* B2 CoFe [Pm3̄m]: mBEEF mean atomic volume 11 A^3/atom [experiment: volume 11.66 Å³/atom (diffraction)]
* S4 Sn1 Zn3 [Pm3̄m]: DFT (PBEsol) mean atomic volume 18 A^3/atom
* Cd1 Pb1 Se2 [P3m1], pressurized to 4 GPa: HSE06 hybrid DFT mean atomic volume 31 A^3/atom
* ZrTi2Pt2NiGe3 [Cm]: HSE06 hybrid DFT mean atomic volume 17 A^3/atom
* Cl3 Cs1 In1 [R3̄]: r2SCAN meta-GGA mean atomic volume 33 A^3/atom
* Ca3 Hf1 O8 Sr3 [C2/m]: r2SCAN meta-GGA mean atomic volume 16 A^3/atom
* Ba2Zn7Cd [P-4m2]: PET-OMat-S (machine-learned potential) (remark: doubtful: it relaxed to a cell whose proportions differ from the given one's by over 8%) mean atomic volume 24 A^3/atom
* Nb3 S8 Ti1 [P3̄m1], -3% (0001) biaxial strain: rev-vdW-DF2 mean atomic volume 18 A^3/atom
* MgIn2SnN4 [I-42m]: M06-SX mean atomic volume 15 A^3/atom
* Cu1 Se1 [C2/m]: OFR2 mean atomic volume 17 A^3/atom [experiment: Cu1 Se1 (P63/mmc): volume 19.31 Å³/atom (diffraction)]
* Ba1 Hf1 S4 [C2/c]: DFT (PBEsol) mean atomic volume 29 A^3/atom
* Zr3AlN [Cmcm]: r2SCAN+rVV10 mean atomic volume 17 A^3/atom